Computed values

We ran HSE06 on ScPt2Zn [P4/mmm, #123] and found that its calculated energy gap is 0.0 eV.

We ran vdW-DF3-opt1 on Rb2InBiBr6 [R3, #146] (remark: doubtful: it relaxed to a cell whose proportions differ from the given one's by over 8%) and found that its atomic volume is 38 Å³/atom.

As measured, Cu2CdSnS4 (I-42m) at ambient pressure has a = 5.59 Å. As measured, Cu2CdSnS4 (stannite, I-42m) at ambient pressure has a density of 4.778 g/cm³ (300 K, X-ray). We ran HSE06 on stannite Cu2CdSnS4 (external pressure of 1.5 GPa) and found that its lattice parameter a is 5.580 Å, its unit-cell parameter c is 10.82 Å, its crystallographic density Dx is 4.794 g/cc, its mean nearest-neighbor separation is 2.359 Å, its shortest Cd–X distance (X in the first shell) is 2.529 Å and its longest center-to-vertex distance in the Cd coordination polyhedron is 2.529 Å.

When ZnLuGaSe2STe [P1, #1] is calculated with HSE06, the transverse acoustic velocity vT in polycrystalline form is 1.433 km/s and the θD^el is 157.7 K.

When CuWS4 [P2/c, #13] is calculated with PBEsol (remark: without LO-TO splitting), the highest-frequency Γ mode without LO–TO splitting is 416 1/cm.

In the lab, SnS (orthorhombic, Pnma) at ambient pressure shows a smallest direct gap of 1.3 eV (bulk). We ran r2SCAN on herzenbergite (SnS) (external pressure of 2 GPa) and found that its calculated smallest direct gap is 1.192 eV.

We ran LDA on BaBi2O6 [P-31m, #162] and found that its ΔHf is -1.6 eV atom⁻¹.

When Hf2CoP [Amm2, #38] is calculated with SCAN+rVV10, the D(E) averaged from about 0.2 eV below to about 0.2 eV above EF is 0.908 states/eV per atom and the Fermi-surface average of vF is 2.655 10⁵ m/s.

We ran DD-RSH-CAM on CsBrF6 [R-3m] and found that its calculated energy gap is 7.7 eV.

We ran PBEsol on Y4Hf3ZrAs4 [C2/m, #12] and found that its D(E) averaged from about 0.4 eV below to about 0.4 eV above EF is 0.814 states/eV per atom, its VRH shear modulus G is 57.81 GPa, its polycrystalline Young's modulus (Hill) is 145.8 GPa, its isotropic Poisson ratio (VRH) is 0.261, its polycrystalline longitudinal sound velocity is 4.618 km/s and its transverse acoustic velocity vT in polycrystalline form is 2.627 km/s.

When MgHfN2 [R-3m] is calculated with PET-OMAD-S (machine-learned potential), the atomic volume is 11 Å³/atom.

When ScOF (P21/c) is measured, the volume is 11.46 Å³/atom (diffraction). We ran rev-vdW-DF2 on monoclinic ScOF [P21/c] and found that its atomic volume is 12 Å³/atom.

When Zr2InMg [P4/mmm] (on the lattice of Zr2InAl) is calculated with r2SCAN+SOC, the D(E) averaged from about 0.2 eV below to about 0.2 eV above EF is 0.794 states/eV per atom and the Fermi-surface average of vF is 3.442 10⁵ m/s.

We ran SevenNet-0 (machine-learned potential) on Al2Ga2Sb3As [P3m1, #156] and found that its atomic volume is 28 Å³/atom.

When KBrF2 [P63/mmc, #194] is calculated with BEEF-vdW, the second-order elastic constant C44 is -1.64 GPa.

When InGaAlP3 [P63mc] is calculated with GAM, the ΔHf is -0.1 eV atom⁻¹.

When Co6Zn3Si2Ge [Cmmm, #65] is calculated with PBEsol (remark: doubtful: it relaxed to a cell whose proportions differ from the given one's by over 8%), the polycrystalline longitudinal sound velocity is 5.880 km/s, the transverse acoustic velocity vT in polycrystalline form is 2.869 km/s and the θD^el is 431.5 K.

When Ga4BAs3Sb2 [R3m] (on the lattice of Al4BAs3Sb2) is calculated with BLYP, the D(E) averaged from about 0.2 eV below to about 0.2 eV above EF is 0.060 states/eV per atom.

We ran PET-OMAD-S (machine-learned potential) on Cd4S3Te [Cm, #8] and found that its bulk elastic modulus is 53 GPa.

When Pd3TeS3Se2 [P3m1, #156] (at the lattice parameters of Pt3TeS3Se2) is calculated with rVV10, the frequency of the lowest Γ-point optical mode (negative values denote imaginary frequencies) is 27.59 1/cm.

When Ru2NiAl3 [P-3m1, #164] (+1.5% biaxial strain parallel to (0001)) is calculated with HSE06, the frequency of the lowest Γ-point optical mode (negative values denote imaginary frequencies) is 193.1 1/cm.

When RhGe2 [Pnnm, #58] is calculated with r2SCAN, the ΔHf is -0.3 eV atom⁻¹.

When TiZn5Sb [P4/mmm, #123] is calculated with HSE06, the calculated energy gap is 0.0 eV.

When NiV [Pm-3m, #221] is calculated with HSEsol (remark: without LO-TO splitting), the highest-frequency Γ mode without LO–TO splitting is 293 1/cm.

When Ba2SrCaCd [P4/mmm] is calculated with optB86b-vdW (remark: doubtful: it includes the strain energy of another functional's geometry), the ΔHf is 0.0 eV atom⁻¹.

When YAlN2 [P2/m, #10] is calculated with evGW@r2SCAN, the calculated smallest direct gap is 1.723 eV.

When Cu2CdSiSeTe3 [Cm, #8] (uniaxial strain ∥ [100]: -1%) is calculated with GW (G0W0 from HSE06), the calculated energy gap is 1.3 eV.

We ran r2SCAN on LaCoGa3 [I4mm, #107] and found that its D(E) averaged from about 0.2 eV below to about 0.2 eV above EF is 0.755 states/eV per atom, its Drude plasma energy ħω_p averaged over directions is 4.126 eV, its unscreened plasma energy in the basal plane is 4.427 eV, its bare c-axis plasma frequency ωp,c is 3.446 eV, its direction-averaged resistivity scaling figure of merit (ρ0λ) is 11.97 10⁻¹⁶ Ω m² and its ab-plane ρ × λ is 10.16 10⁻¹⁶ Ω m².

We ran DD-r2SCANH on ScGeTe3 [P-31m, #162] and found that its calculated energy gap is 1.0 eV.

We ran HSE06 on Cd2SSe [I41/amd, #141] (external pressure of 2 GPa) and found that its calculated energy gap is 0.7 eV.

We ran PBEsol on Mn5Rh [P-62m] and found that its frequency of the lowest Γ-point optical mode (negative values denote imaginary frequencies) is 178.7 1/cm.

We ran r2SCAN+D3(BJ) on MgCu2SiS4 [I-42m, #121] ((001) biaxial strain, ε∥ = +2.25%, ε⊥ = 0) and found that its static dielectric constant κ is 8.